Computed values

1. SnSiO4 [P21], under +5.4% shear between [100] and [010]: rigid-ion Morse (force field) (remark: doubtful: it relaxed to a cell whose proportions differ from the given one's by over 8%) E(ε) − E(0) 3.837 meV per atom, σ_shear 1.559 GPa
2. Cd4Co3 [C2/m]: GGA-PBE volumetric mass density 8.691 g/cm3, mean nearest-neighbor separation 2.565 Å, unit cell dimension a 9.889 Å, lattice parameter b 4.240 Å, length of lattice vector c 6.416 Å, angle between the a and c axes of the conventional cell 117.1 deg
3. β-Sn3N4 [P63/m], (0001) biaxial strain, ε = +1%: PET-MAD-S 1.6 (machine-learned potential) (remark: without LO-TO splitting) ω_max(Γ) 739 cm-1
4. cubic RbCdCl3 [Pm-3m], on the lattice of CsCdCl3: GW (G0W0@PBE) calculated energy band gap 3.42 eV
5. GeBi2I2 [R-3m], (0001) biaxial strain, ε = +2.4%: LDA (remark: doubtful) N(E) within ~0.2 eV of EF 0.047 states/eV per atom
6. Zr3VC4 [Pm-3m]: PET-OMat-S (machine-learned potential) V/N 12.1 Å³/atom
7. RuNb2ZrSi4 [Pm]: MS2 (remark: doubtful: it includes the strain energy of another functional's geometry) E_form -0.48 eV per atom
8. Sc2InGaO6 [R3], +3% uniaxial strain along [1-100]: LDA (remark: doubtful) reciprocal of the direction-averaged inverse hole effective mass 1.851 mₑ
9. SnS2 [P63/mmc]: PBE+D3(BJ) E_form -0.25 eV per atom; vs experimental value: SnS2 (hexagonal, P-3m1): formation enthalpy = -153.6 kJ/mol (298.15 K)
10. SiO2 [Fddd], +1% [100] uniaxial strain: non-SCC DFTB (tight binding) V/N 13.1 Å³/atom; vs experimental value: unstrained SiO2 (P3221): volume = 12.56 Å³/atom (diffraction)
11. MoNbSSe3 [P3m1]: LDA V/N 19.4 Å³/atom
12. Pb5S3Se2 [R-3m], (0001) biaxial strain, ε = +4.5%: RPBE V/N 30.4 Å³/atom